DFT results

1. Sr2MgWO6 (Fm-3m), +2.4% biaxial strain in the (001) plane: PBEsol theoretical direct band gap 2.859 eV; vs measured: unstrained Sr2MgWO6 (I4/m): band gap = 3.6 eV (powder, diffuse reflectance)
2. ScTaO4 (P-4m2, tetragonal), external pressure of 5 GPa: LAK theoretical direct band gap 3.811 eV